According to r2SCAN, cubic Er1 Hg2 Li1 (Fm-3m) has a density of 11.23 g/cm³, an energy above competing phases of -18 meV/atom and a states at Fermi level of 0.53 per eV per atom.
At the r2SCAN level, tetragonal Au5 Pd1 Sc4 (P4/mmm) shows a volume of 18.5 Å³/atom.
At the r2SCAN level, monoclinic Hf3 N6 Nb1 Zr2 (C2/m) shows a bulk modulus of 276 GPa.
At the r2SCAN+rVV10 level, CsGaTe2 (P41212) shows a magnetic moment of 0.00 μB/atom.
At the r2SCAN level, the (01-18) rhombohedral B4 C1 Sc1 Ti2 surface (R-3m) shows a surface energy of 2.61 J/m2.
At the r2SCANh level, Bi2Ti2O7 (P32) shows an electronic permittivity of 5.96, a lowest optical vibration at Γ of 16 cm⁻¹ and a highest vibration at Γ, with the longitudinal shift of 813 cm⁻¹.
At the r2SCAN level, cubic Co1 V1 (Pm-3m) shows a shear modulus of 103 GPa and a Young's modulus of 267 GPa.
At the r2SCAN level, cubic Al1 Li1 O2 (Ia-3d) shows a static dielectric constant of 4.7.
Experiment gives Bi2 Mg3 (P-3m1) a thermal conductivity of 2.36 W/(m K) (in the basal plane, 300 K, less the electrons' part, PPMS thermal transport). At the Boltzmann equation in r2SCAN level, tetragonal Bi2 Mg3 (P42/nmc) shows a share of the lattice thermal conductivity that is tunnelling between modes at 300 K by the Boltzmann equation in r2SCAN of 10.21 %, a ratio of the best direction's lattice thermal conductivity to the worst's at 300 K by the Boltzmann equation in r2SCAN of 1.48, a lattice thermal conductivity in its worst direction at 300 K by the Boltzmann equation in r2SCAN of 1.15 W/(m K), a mean width of the phonons, as a share of their frequency, at 300 K by the Boltzmann equation in r2SCAN of 2.16 % and a mean lattice thermal conductivity at 300 K by the Boltzmann equation in r2SCAN of 1.52 W/(m K).
According to the bands' velocities (r2SCAN, with PBEsol's spin-orbit correction), tetragonal Al4 Pd1 Pt1 (P4/mmm) (spin-orbit: if heavy) has a plasma energy in r2SCAN, with any correction for spin-orbit coupling of 7.45 eV.
At the HSE06 level, triclinic Ge2 I2 O1 Rb4 S7 Sb2 (P1) shows a calculated band gap of 2.94 eV.
According to r2SCAN, harmonic, orthorhombic Ga1 Ni1 Ta1 (Cmcm) has a root-mean-square displacement of Ni along one axis at 298 K by r2SCAN of 0.07 Å.
At the isotropic Eliashberg theory in r2SCAN level, hexagonal Cu1 La2 Si3 (P-6m2) (spin-orbit: if heavy) shows a superconducting temperature by isotropic Eliashberg theory of 0.9 K.
At the Boltzmann equation in PET-MAD, on a structure that the potential relaxed and DFT didn't level, monoclinic Ba1 S6 Sn5 (P21) (temperature: 300) shows a mean width of the phonons, as a share of their frequency, at 300 K by the Boltzmann equation in a learned potential of 9.96 %.
At the r2SCAN level, tetragonal O10 Sr4 Ta3 (I4/mmm) shows a spin polarisation of the current, negative for the minority spin of 0.00 %, a lowest plasma frequency of any direction of 1.75 eV, a highest plasma frequency of any direction of 4.40 eV, a resistivity times mean free path of 21.1 10⁻¹⁶ Ω m², a resistivity times mean free path, along the best axis of 16.1 10⁻¹⁶ Ω m² and a resistivity times mean free path, along the worst axis of 56.0 10⁻¹⁶ Ω m².
At the r2SCAN+rVV10 level, tetragonal Ag2 Mg1 Sn1 Te4 (I-4) shows a magnetic moment of 0.00 μB/atom.